Computed values

W5MoNi2 (P-4m2); EAM (force field); compression modulus: 258 GPa
SrCaCu2P2 (P-3m1); PET-MAD-S 1.6 (machine-learned potential); compression modulus: 70 GPa
TaFePt2 (I4/mmm); PBEsol; compression modulus: 265 GPa
Hf4TaNb2C7 (Cm); PET-MAD-S 1.6 (machine-learned potential); compression modulus: 245 GPa
BaCu2Ge (barium copper germanide) (C2/m, no. 12); SevenNet-l3i5 (machine-learned potential); compression modulus: 54 GPa
Co4PtNi intermetallic (Pmm2, no. 25); EAM (force field); compression modulus: 185 GPa
ZrPd6Au2 intermetallic (C2/m, no. 12); EAM (force field); compression modulus: 159 GPa
In5AlAsP5 (R3, no. 146); PET-OMAD-S (machine-learned potential); compression modulus: 65 GPa
ScRuCoP2 (scandium ruthenium cobalt phosphide) (I-4m2, no. 119); MACE-MPA-0 (machine-learned potential); compression modulus: 167 GPa
SrAu2AgGe (strontium gold silver germanide) (Imm2, no. 44); PBEsol; compression modulus: 80 GPa
CsAgRuBr3Cl3 (P1, no. 1); PET-OMat-S (machine-learned potential); compression modulus: 10 GPa
BaSrAg6In intermetallic (P3m1, no. 156); HSE06; compression modulus: 46 GPa
Ta2VMo3 intermetallic (R-3m, no. 166); PBEsol; compression modulus: 243 GPa
Pt2CoNi3Cu6 intermetallic (Cm, no. 8); MACE-MPA-0 (machine-learned potential); compression modulus: 167 GPa
CaAgF3 (R3c); SevenNet-l3i5 (machine-learned potential); compression modulus: 57 GPa
Pb7S6Te (R-3m, no. 166); LDA; compression modulus: 62 GPa
Fe3WB4 (iron tungsten boride) (Pc, no. 7); MACE-MPA-0 (machine-learned potential); compression modulus: 225 GPa
Ba2STe (Pmmn); r2SCAN; compression modulus: 37 GPa
TiW2Mn intermetallic (F-43m, no. 216); PBEsol; compression modulus: 257 GPa
Sr2RhAuN (P4/mmm); PBEsol; compression modulus: 77 GPa
Mg4IrPdGe2 (P-6m2); PBEsol; compression modulus: 97 GPa
Ge4TeSe3 (Pm-3m, no. 221); LDA; compression modulus: 68 GPa; vs measured: Ge4TeSe3 (alloy, P63mc): bulk modulus = 20 GPa (synchrotron powder XRD in a diamond anvil cell)
In5GaAl2N4P4 (Pm, no. 6); PET-OMAD-S (machine-learned potential); compression modulus: 95 GPa
Hg5S2Se3 (Cm); PET-MAD-S 1.6 (machine-learned potential); compression modulus: 49 GPa